According to rev-vdW-DF2, Sr4PbTe4Se (space group Cm, #8) (remark: doubtful: it includes the strain energy of another functional's geometry) has a mixing enthalpy with respect to I4/m Sr4PbSe5 and I4/m Sr4PbTe5 of 11.57 meV/atom.

According to r2SCAN+D3(BJ)-ATM, cubic diamond (carbon) has an average volume per atom of 6 Å^3/atom. When it is measured, the volume is 5.67 Å³/atom (diffraction).

According to PET-MAD-S 1.6 (machine-learned potential), AgCuCdSnSeS3 (space group P1, #1) ((010) in-plane biaxial strain of +3%, no out-of-plane cell relaxation) has a lowest zone-centre optic mode frequency (negative when imaginary) of 43.74 cm^-1.

According to r2SCAN50, half-Heusler NbIrGe (uniaxial [111] strain of -1.5%) has a calculated lowest direct bandgap of 4.401 eV.

At the PBEsol level, CsRbAu2H6 (space group I-4m2, #119) shows an εs of 9.

At the WC level, Cs2CaCl2I2 (space group I4/mmm) (+3% uniaxial strain along [100]) shows a calculated lowest direct bandgap of 4.206 eV.

At the PET-OMat-S (machine-learned potential) level, rock-salt gallium antimonide shows a ΔEf of 0.1 eV/atom. Measurements on GaSb (F-43m) find a formation enthalpy of -45.91 kJ/mol (298 K, tin solution calorimetry).

At the HSE06 level, MgPtPd2 (space group P4/mmm, #123) shows a lowest zone-centre optic mode frequency (negative when imaginary) of 120.7 cm^-1.

According to MEAM (force field), NiAl3 (space group C2/m) (-1% uniaxial strain along [100]) (remark: doubtful: it relaxed to a cell whose proportions differ from the given one's by over 8%) has an average volume per atom of 14 Å^3/atom.

According to TPSS, Zn2Cu (space group P4/nmm) (-2.4% biaxial strain in the (001) plane) has a calculated electronic band gap of 0.0 eV.

At the HSE06 level, TaV2C (space group Cmcm, #63) (remark: without LO-TO splitting) shows a highest Γ-point phonon frequency of 588 cm^-1.

At the PET-OMat-S (machine-learned potential) level, W4Pd (space group Fmmm, #69) shows a lowest zone-centre optic mode frequency (negative when imaginary) of -60.68 cm^-1.

According to PBEsol+D3(BJ), Ga2AlP3 (space group I-4m2) (at 6 GPa) has a calculated electronic band gap of 1.4 eV.

At the AM05 level, VPt2Al (space group Fm-3m) (remark: doubtful: the cell is unstable against strain in DFT) shows an elastic tensor component C11 of 156.4 GPa, an elastic tensor component C12 of 240.2 GPa and an elastic tensor component C44 of 65.00 GPa.

According to LDA, L10 MnPd (space group P4/mmm) (+1% uniaxial strain along [001]) has a near-Fermi-level density of states (DOS, window half-width ≈ 0.4 eV) of 0.527 states/eV per atom and a maximum atom-resolved spin moment of 3.595 Bohr magnetons. Measurements on unstrained MnPd (CuAuI type, P4/mmm) find an ordered moment of 4.4 μB (for Mn, 298 K, neutron diffraction).

According to rSCAN, La3YSc4Sb4 (space group I4mm, #107) has a near-Fermi-level density of states (DOS, window half-width ≈ 0.4 eV) of 0.987 states/eV per atom.